{"compound": "rutile ZnF₂", "method": "PBEsol", "volume [Å³ per atom]": 12, "observed": "volume 11.56 Å³/atom (diffraction)"}
{"compound": "Al₃GaIn₂P₆", "space_group": "Cm", "method": "PBE", "formation energy [eV per atom]": -0.5}